Calculated properties

CsLiTeBr₄Cl₂ (space group C2), at 4 GPa by HSE => calculated smallest valence-to-conduction band gap at the same k-point 3.162 eV, harmonic mean of the directional hole effective masses 2.735 mₑ
LuAlO₃ (LuAP) (space group R3m) by HSE => calculated band gap Eg 5.44 eV
VW₂Se₆ (space group P3̄1m) by LDA (VWN) (remark: doubtful) => mean density of states in a window of roughly ±0.2 eV centred on EF 0.360 states/eV per atom
GeBi2Se4, sheet by TASK (remark: doubtful) => EA 4.18 eV
V₃Nb₇ (space group C2/m) by SevenNet-l3i5 (machine-learned potential) => Hill-averaged shear modulus GH 21.83 GPa, Young's modulus (Voigt–Reuss–Hill average) 62.90 GPa, Poisson's ratio (Voigt–Reuss–Hill average) 0.441, aggregate compressional wave velocity VP 5.102 km s⁻¹, aggregate shear-wave velocity VS 1.663 km s⁻¹, Debye temperature from elastic wave velocities 219.6 K
V₂W₂Mo₃ (space group C2/m), -2.25% biaxial strain in the (001) plane by r²SCAN => average volume per atom 14.7 Å^3/atom
CrB-type YGe (space group Cmcm) by HSE => aggregate shear-wave velocity VS 3.203 km s⁻¹, Debye temperature from elastic wave velocities 372.5 K
PtNi₄ (space group I4/mmm), no spin by v2-sregTM => mean density of states in a window of roughly ±0.4 eV centred on EF 1.963 states/eV per atom
FePdSe4 (space group C2/m), spins parallel by DFT-LDA => highest spin magnetic moment among all atomic sites 1.257 μ_B
MnRh₅Cu₂ (space group I4/mmm), +1.6% biaxial strain in the (100) plane by HSEsol => mean density of states in a window of roughly ±0.2 eV centred on EF 0.667 states/eV per atom, degree of spin polarisation around EF 29.50 %, highest spin magnetic moment among all atomic sites 4.201 μ_B
ZrCu₄Cd (space group F4̄3m) by r²SCAN => average volume per atom 14.3 Å^3/atom
Fe₃Pt₄In (space group Pmmm) by GGA-PBEsol => lowest ω_opt(Γ) (< 0 if imaginary) 65.66 cm^-1
RhPdIn₂ (space group Fm3̄m) by GGA-PBEsol => E_form -0.46 eV/atom
Mn2C (space group P63/mmc) by HISS => calculated band gap Eg 0.00 eV
BiSb₃SeTe₅, ultrathin sheet by DFT-LDA (remark: doubtful) => E_vac − E_VBM 5.32 eV
Hf6NiGa2 (space group P-62m), -1.5% uniaxial strain along [0001], other dimensions held by r²SCAN (remark: doubtful) => strain energy 3.215 meV per atom
CSi₄ (space group Imm2), +3% biaxial strain in the (001) plane by r²SCAN => average volume per atom 16.2 Å^3/atom
Au4Ag2Sn3 (space group C2/m) by GGA-PBEsol => Debye temperature from elastic wave velocities 145.7 K
CrPt₂In (space group P4/mmm), +1.2% biaxial strain in the (001) plane by WC => magnetic moment 0.00 μ_B/atom
Ca₂FeMoO₆ (space group Fm3̄m) by GGA-PBEsol => average volume per atom 11.7 Å^3/atom [experimental value: Ca2FeMoO6 (P21/c): volume = 11.52 Å³/atom (diffraction)]
ordered BiSb₂O₄Br₀.₅Cl₀.₅ (space group I4/mmm), on the lattice of In2Sb4O8BrCl by GGA-PBEsol => harmonic mean of the directional hole effective masses 0.567 mₑ, Hill-averaged shear modulus GH 52.41 GPa, Young's modulus (Voigt–Reuss–Hill average) 136.4 GPa, elastic constant C11 266.4 GPa, elastic constant C12 71.52 GPa
V2PdCu (space group P4/mmm) by mBEEF => E_form -0.13 eV/atom
Zr₂TiTaS₈ (space group P3̄m1), on the lattice of Zr2TiVS8 by rev-vdW-DF2 => mean density of states in a window of roughly ±0.4 eV centred on EF 0.308 states/eV per atom
MnIr₃O₈ (space group R3̄m) by rev-vdW-DF2 => mean density of states in a window of roughly ±0.4 eV centred on EF 0.695 states/eV per atom, degree of spin polarisation around EF 1.39 %, highest spin magnetic moment among all atomic sites 2.835 μ_B